Simulation summary

With GGA-PBE, we obtain for skutterudite iridium triantimonide a density ρ of 8.948 g/cm3, a mean NN distance of 2.652 Å, a lattice parameter a of 9.389 Å and a mean Ir-site bond distance (CN = 6) of 2.652 Å. Measurements on it find a density of 9.35 g/cm³ (skutterudite, 298 K, X-ray density) and a = 9.25 Å (skutterudite, 300 K, powder XRD Rietveld).
Calculations on Ca2Ge in Fm-3m (+3% biaxial strain in the (001) plane) with GGA-PBE yield a density ρ of 2.575 g/cm3, a mean NN distance of 3.176 Å, a min. Ca–1NN distance of 3.176 Å, a largest Ca–ligand distance in the first coordination shell of 3.176 Å and a (001) out-of-plane strain of -0.845 %.
Calculations on C15 Ir2La (uniaxially strained by +2.4% along [110]) with GGA-PBE yield a density ρ of 14.88 g/cm3, a mean NN distance of 2.876 Å, a min. Ir–1NN distance of 2.727 Å, a largest Ir–ligand distance in the first coordination shell of 2.801 Å and a mean transverse normal strain of -0.736 %.
Calculations on MoS2Se2Ti in P3m1, no. 156 with rev-vdW-DF2 yield a density ρ of 5.249 g/cm3, a mean NN distance of 2.461 Å, a lattice parameter a of 3.350 Å, a unit-cell edge length c of 11.91 Å and a mean Mo-site bond distance (CN = 6) of 2.503 Å.
Calculations on 3C-silicon carbide in F-43m, no. 216 (+1.5% (001) biaxial strain) with GGA-PBEsol yield a density ρ of 3.155 g/cm3, a mean NN distance of 1.900 Å, a min. C–1NN distance of 1.900 Å, a largest C–ligand distance in the first coordination shell of 1.900 Å and a (001) out-of-plane strain of -1.077 %. As measured, unstrained SiC (cubic, F-43m) has a density of 3.2 g/cm³ (298 K).
Calculations on HgNa2O4Si in C2221, no. 20 with r²SCAN yield a density ρ of 4.875 g/cm3, a mean NN distance of 1.868 Å, a lattice parameter a of 7.820 Å, a b-axis length of 8.361 Å, a unit-cell edge length c of 7.057 Å and a mean Hg-site bond distance (CN = 4) of 2.255 Å.
With GGA-PBEsol, we obtain for CaTi3O6 in P4/mmm a density ρ of 4.169 g/cm3, a mean NN distance of 2.057 Å, a lattice parameter a of 3.820 Å, a unit-cell edge length c of 7.635 Å and a mean Ca-site bond distance (CN = 12) of 2.737 Å.
Calculations on Al3Bi2Ga3N4 in Cm, no. 8 with GGA-PBEsol yield a density ρ of 6.817 g/cm3, a mean NN distance of 2.085 Å, a lattice parameter a of 6.049 Å, a b-axis length of 11.24 Å, a unit-cell edge length c of 5.474 Å and a conventional unit cell angle β of 90.13 deg.
With GGA-PBE, we obtain for In3NP2 in Immm, no. 71 a density ρ of 6.298 g/cm3, a mean NN distance of 2.531 Å, a lattice parameter a of 3.600 Å, a b-axis length of 5.340 Å, a unit-cell edge length c of 11.53 Å and a mean P-site bond distance (CN = 6) of 2.739 Å.
Calculations on Al2Cu2Ga in P3m1, no. 156 with GGA-PBEsol yield a density ρ of 5.723 g/cm3, a mean NN distance of 2.456 Å, a lattice parameter a of 4.110 Å, a unit-cell edge length c of 4.974 Å and a mean Cu-site bond distance (CN = 11) of 2.602 Å.
With GGA-PBE, we obtain for Cd3SSe5Sn3 in P3m1, no. 156 a density ρ of 4.711 g/cm3, a mean NN distance of 2.728 Å, a lattice parameter a of 4.309 Å, a unit-cell edge length c of 24.56 Å and a mean Sn-site bond distance (CN = 4) of 2.938 Å.
With GGA-PBEsol, we obtain for MnCo3 in Pm-3m a density ρ of 9.467 g/cm3, a mean NN distance of 2.431 Å, a lattice parameter a of 3.438 Å and a mean Mn-site bond distance (CN = 12) of 2.431 Å.